Calculated properties

PET-OMat-S (machine-learned potential) predicts that Mn2NiHgAl4 (space group No. 47) has a volume of 14.3 Å³ per atom.
PET-OMat-S (machine-learned potential) predicts that Mn2PtNi5 (space group No. 47) (+2% uniaxial strain along [100]) has a volume of 12.0 Å³ per atom.
PET-OMat-S (machine-learned potential) predicts that TaNbN2 (space group P-6) has a volume of 11.7 Å³ per atom.
PBEsol gives GeScInSe4 (space group No. 119) (+1% biaxial strain in the (001) plane) a volume of 23.8 Å³ per atom.
PET-OMat-S (machine-learned potential) gives Mn3Co3Pt2 (space group P4mm) (+2.4% uniaxial strain along [110]) (remark: not the ground state) a volume of 13.3 Å³ per atom.
r2SCAN predicts that RbLuSn2O6 (space group No. 38) (at 1.5 GPa) has a volume of 13.3 Å³ per atom.
revPBE predicts that BiAlO3 (space group No. 160) (-1.2% biaxial strain in the (0001) plane) has a volume of 11.7 Å³ per atom.
PET-MAD-S 1.6 (machine-learned potential) gives FeSi-type CoSi a volume of 10.5 Å³ per atom.
In experiments on Rh (Fm-3m), the volume is 13.75 Å³/atom (diffraction). PBE predicts that face-centered cubic Rh has a volume of 14.2 Å³ per atom.
As measured, Ru (P63/mmc) at ambient pressure has a volume of 13.55 Å³/atom (diffraction). PET-OMAD-S (machine-learned potential) gives hcp Ru (space group P63/mmc) (at 16 GPa) a volume of 12.7 Å³ per atom.
In the lab, Ni (Fm-3m) shows a volume of 10.94 Å³/atom (diffraction). LDA gives body-centered cubic Ni a volume of 10.2 Å³ per atom.
When Sc3BTl (Pm-3m) is measured, the volume is 18.47 Å³/atom (diffraction). LDA predicts that Sc3BTl (space group No. 221) has a volume of 19.2 Å³ per atom.
Measurements on BiFeO3 (R3c) find a volume of 12.48 Å³/atom (diffraction). rev-vdW-DF2 gives tetragonal BiFeO3 a volume of 13.1 Å³ per atom.
PBEsol predicts that Cd2TiSnO6 (space group R3) (-1% biaxial strain in the (0001) plane) has a volume of 12.3 Å³ per atom.
Experiment gives SnO2 (P42/mnm) a volume of 11.92 Å³/atom (diffraction). rSCAN gives SnO2 (space group No. 152) a volume of 16.6 Å³ per atom.
PW91 predicts that Ti4MoCN4 (space group No. 160) has a volume of 9.8 Å³ per atom.
PBE+D3(BJ) gives TiPt2Se6 (space group No. 164) a volume of 20.5 Å³ per atom.
PBE gives Li2Fe3NbO8 (space group No. 166) (remark: not the ground state) a volume of 11.1 Å³ per atom.
PET-OMat-S (machine-learned potential) predicts that Hg2SSe (space group No. 160) has a volume of 28.9 Å³ per atom.
PBEsol gives Pb2SbVO6 (space group No. 25) (-0.5% uniaxial strain along [010]) a volume of 13.2 Å³ per atom.
PBE predicts that WMoN2 (space group No. 8) has a volume of 10.2 Å³ per atom.
MACE-MPA-0 (machine-learned potential) gives Ba2TiSnO6 (space group Pmm2) (+1.2% biaxial strain in the (100) plane) a volume of 14.2 Å³ per atom.
PBEsol predicts that alpha-Ge3N4 has a volume of 12.4 Å³ per atom.
When GaSe (P63/mmc) is measured, the volume is 24.24 Å³/atom (diffraction). PBE+D3(BJ) predicts that β-GaSe has a volume of 24.5 Å³ per atom.
PET-OMAD-S (machine-learned potential) gives Sn2SSe (space group R-3m) (R-3m order with 50% unlike pairs) a volume of 24.9 Å³ per atom.
PET-OMat-S (machine-learned potential) gives ilmenite-type ZnGeO3 (+2% uniaxial strain along [1-100]) a volume of 10.4 Å³ per atom.
Experimentally, unstrained Al2O3 (C2/m) has a volume of 9.37 Å³/atom (diffraction). PBEsol predicts that theta-Al2O3 (space group C2/m) (-4.5% biaxial strain in the (001) plane) has a volume of 8.9 Å³ per atom.
Experimentally, PdSe (P42/mbc) has a volume of 19.50 Å³/atom (153 K, diffraction). PBE predicts that PdSe (space group No. 194) has a volume of 18.8 Å³ per atom.
PET-OMat-S (machine-learned potential) gives InGa2Al3N6 (space group No. 156) (-3% uniaxial strain along [0001]) a volume of 11.7 Å³ per atom.
SevenNet-0 (machine-learned potential) predicts that beta-B2HfO5 has a volume of 8.6 Å³ per atom.
When unstrained WSe2 (P63/mmc) is measured, the volume is 20.15 Å³/atom (diffraction). LDA gives 2H-WSe2 (-1% biaxial strain in the (0001) plane) a volume of 19.2 Å³ per atom.
Experimentally, Sn (I41/amd) has a volume of 27.06 Å³/atom (298 K, diffraction). PBEsol predicts that Sn (space group No. 129) has a volume of 27.5 Å³ per atom.